DFT results

[GGA-PBE] Na2Pd (No. 129): density = 3.47 g/cm³, energy above competing phases = 133 meV/atom, cohesive energy = 1.91 eV/atom, states at Fermi level = 0.22 per eV per atom
[r2SCAN+D4] GaTeCl (No. 156): calculated excess of a free layer's least direct gap over its band gap = 0.10 eV, depth of a free layer's highest filled level below the vacuum's = 6.66 eV, step in the vacuum level across a free layer = 1.74 eV, calculated excess of a free layer's band gap over the crystal's = 0.14 eV, net moment of a free layer = 0 μB per nm²
[HSE] WO3 (No. 19): calculated least direct gap = 3.18 eV [measured: WO3 (P21/c): smallest direct gap = 3.5 eV (direct optical gap, photoelectrochemical)]
[r2SCAN+rVV10] Ca3LuSb3 (No. 161): volume = 28.8 Å³ per atom
[r²SCAN] TiNb2Au (No. 40): density = 10.32 g/cm³, energy above competing phases = -8 meV/atom, cohesive energy = 5.49 eV/atom, states at Fermi level = 0.72 per eV per atom
[r²SCAN] CaPd2AuSb (P4/nmm): bulk modulus = 91 GPa
[r2SCAN+U] Cs3Cr2F12 (No. 8): density = 3.43 g/cm³, energy above competing phases = 18 meV/atom, states at Fermi level = 0.61 per eV per atom
[HSE] LiDyO2 (No. 14) (remark: 4f levels left out): calculated band gap = 5.59 eV
[r2SCAN+U] Ba2CoPtO6 (C2): calculated band gap = 1.06 eV
[LDA] Cs2Mn3Te4 (Ibam), compare: mixture: volume in LDA = 30.01 Å³ per atom, formation energy in LDA = -0.389 eV per atom, largest moment on an atom in LDA = 3.64 μB [measured: volume = 35.18 Å³/atom (108 K, diffraction)]
[r²SCAN] YMn2Ge2 (No. 139): density = 6.31 g/cm³, energy above competing phases = -82 meV/atom, cohesive energy = 4.26 eV/atom [measured: density = 6.63 g/cm³ (ThCr2Si2 type, powder, 293 K, from lattice constants, neutron diffraction)]
[r²SCAN] Cs3RhF6 (Fm-3m): net moment = 0.00 μB per atom